Computed values

compound & symmetry & system & functional & volume [Å³ per atom] & observed \\
\hline
Be2Tl3F7 & R3m, no. 160 & non-spin-polarized & r2SCAN+rVV10 & 16.1 & - \\
Li4CaZnFe4O10 & P1 & - & DFT-r2SCAN & 11.6 & - \\
U2NiC2 & I4/mmm & no spin & DFT-r2SCAN & 14.0 & - \\
CrO5S & C2/c, no. 15 & - & r2SCAN+rVV10 & 11.2 & - \\
FeNiLiF6 & C2/m, no. 12 & - & DFT-PBE & 11.4 & - \\
AgKH2 & I4/mcm, no. 140 & - & DFT-r2SCAN & 17.1 & - \\
alpha-Zn2BaP2 & - & - & DFT-r2SCAN & 21.2 & Zn2BaP2 (I4/mmm): volume = 21.37 Å³/atom (diffraction) \\
β-Zr & Im-3m & no spin & DFT-r2SCAN & 22.9 & Zr (Im-3m): volume = 23.72 Å³/atom (diffraction) \\
Mn2BaN2 & I4/mmm, no. 139 & - & DFT-r2SCAN & 14.6 & - \\
RuMnBr6 & C2, no. 5 & - & r2SCAN+U+rVV10 & 27.6 & - \\
KBrO3 (potassium bromate) & R3m, no. 160 & - & DFT-r2SCAN & 16.9 & volume = 16.95 Å³/atom (diffraction) \\
SnTlLi7 & Imma, no. 74 & - & DFT-r2SCAN & 18.4 & - \\